Simulation summary

vdW-DF-C09 run on CaMnF6 in R-3m finished: maximum local spin moment = 2.634 Bohr magnetons
DFT (r2SCAN) run on ordered Sc0.2Ga0.4Al0.4N in R3m finished: V/N = 11.6 Å³/atom
hybrid DFT (HSE06) run on SrZn5 in F-43m finished: min. optical phonon freq. at Γ (imag. as negative) = 59.49 cm-1
DFT (r2SCAN) run on Lu4PAsBi2 in P2/m finished: average of the 6 shortest interatomic distances from the Lu site = 2.949 angstrom
evGW0@r²SCAN run on Sr2AsI in R-3m finished: computed direct gap E_g,dir = 2.826 eV
PET-OMAD-S (machine-learned potential) run on Be4Te3Se in Amm2 finished: V/N = 21.8 Å³/atom
EAM (force field) run on CoPt2Ni in P4/mmm (remark: without LO-TO splitting) finished: highest phonon wavenumber at q = 0 (without LO–TO splitting) = 245 cm-1
SevenNet-0 (machine-learned potential) run on ordered Ge1.5Si1.5C in Pmm2 (remark: doubtful: it relaxed to a cell whose proportions differ from the given one's by over 8%; without LO-TO splitting) finished: highest phonon wavenumber at q = 0 (without LO–TO splitting) = 684 cm-1
rVV10 run on Lu2Sc2InN5 in R3m finished: computed band gap = 0.44 eV
DFT-PBEsol run on Co3CuAl2 in P4mm, +3% biaxial strain in the (001) plane, other dimensions held finished: DOS near E_F (about ±0.2 eV) = 0.732 states/eV per atom, spin polarization near E_F = -32.06 %, maximum local spin moment = 1.465 Bohr magnetons, strain energy E_s = 22.97 meV per atom, avg. in-plane stress (+ = tension) = 10.01 GPa
r²SCAN+SOC run on Pt3Li2 in P-3m1 finished: V/N = 14.0 Å³/atom
DFT (r2SCAN) run on InGa4AsBi4 in R3m finished: DOS near E_F (about ±0.2 eV) = 0.103 states/eV per atom
DFT-PBEsol run on LiAlO2 in Pna21 finished: min. optical phonon freq. at Γ (imag. as negative) = 190.4 cm-1
GFN1-xTB (tight binding) run on Sn in Cmcm finished: V/N = 37.2 Å³/atom; vs observed: Sn (I41/amd): volume 27.06 Å³/atom (298 K, diffraction)
DFT (r2SCAN) run on CaZrN2 in R-3m, at 8 GPa (remark: without LO-TO splitting) finished: highest phonon wavenumber at q = 0 (without LO–TO splitting) = 643 cm-1
DFT-PBEsol run on Sr2CrNbO6 in C2/m, at 6 GPa (remark: not the ground state) finished: magnetic moment = 0.30 Bohr magnetons per atom
DFT-PBEsol run on Au2HgSiSe4 in I-42m finished: ΔH_f = -0.11 eV per atom
hybrid DFT (HSE06) run on Si2CGe in Fmm2 (remark: without LO-TO splitting) finished: highest phonon wavenumber at q = 0 (without LO–TO splitting) = 717 cm-1
DFT (LDA) run on β-TaNO in P21/c, +2% biaxial strain in the (001) plane finished: strain energy E_s = 13.82 meV per atom, avg. in-plane stress (+ = tension) = 10.70 GPa
DFT-PBEsol run on ScHf4Ti in Amm2, -1.2% biaxial strain in the (100) plane finished: V/N = 20.6 Å³/atom
DFT-PBEsol run on Lu6In2O in Fm-3m, on the lattice of Y6In2O finished: DOS near E_F (about ±0.2 eV) = 0.900 states/eV per atom
hybrid DFT (HSE06) run on Sn3S2Se4 in P-3m1 (remark: doubtful: it includes the strain energy of another functional's geometry) finished: ΔH_f = -0.38 eV per atom
r²SCAN+D3(BJ) run on SrAgO2 in C2/m, +1.2% uniaxial strain along [001] finished: computed direct gap E_g,dir = 0.970 eV
r²SCAN+rVV10 run on Pt2Mo-type MoNi2 in Immm, -4.5% biaxial strain in the (001) plane finished: V/N = 11.4 Å³/atom